At the GGA-PBEsol level, perovskite KZnF3 shows a length of lattice vector a of 4.052 angstrom. When KZnF3 (Pm-3m) is measured, a = 4.056 Å.